{"formula": "Zn8Pd24RhY6Ba6", "sg": "Amm2", "xc": "r2SCAN meta-GGA", "formation energy [eV/atom]": -0.7}
{"formula": "Ni4Zr7As8", "sg": "Pm", "xc": "r2SCAN meta-GGA", "formation energy [eV/atom]": -1.0}
{"formula": "Cr12Mo2V9Nb14CsSi6Te2", "sg": "P-6m2", "xc": "r2SCAN meta-GGA", "formation energy [eV/atom]": -0.2}
{"formula": "Ga2Cs2Te3S", "sg": "C2/c", "xc": "HSE06 hybrid DFT", "formation energy [eV/atom]": -0.9}
{"formula": "Bi4O4Se3", "sg": "Amm2", "xc": "r2SCAN+rVV10", "formation energy [eV/atom]": -1.0}
{"formula": "TaHf3Si4As4", "sg": "P4mm", "xc": "r2SCAN meta-GGA", "formation energy [eV/atom]": -0.7}
{"formula": "MoV4TiO9", "sg": "P-3", "xc": "HSE06 hybrid DFT", "formation energy [eV/atom]": -2.6}
{"formula": "orthorhombic PtSi", "sg": "Pnma", "xc": "r2SCAN+rVV10", "formation energy [eV/atom]": -0.7, "experimental value": "formation enthalpy -120 kJ/mol (298.15 K)"}
{"formula": "MoO3", "sg": "P6_3cm", "xc": "r2SCAN+U", "formation energy [eV/atom]": -1.9, "experimental value": "MoO3 (Pnma): formation enthalpy -746.1 kJ/mol (298 K)"}
{"formula": "BeZnHgTe3", "sg": "Pmn2_1", "xc": "r2SCAN+rVV10", "formation energy [eV/atom]": -0.4}
{"formula": "Ti4CsO8", "sg": "C2/m", "xc": "r2SCAN meta-GGA", "formation energy [eV/atom]": -3.2}
{"formula": "Si16S31", "sg": "P1", "xc": "r2SCAN+rVV10", "formation energy [eV/atom]": -0.7}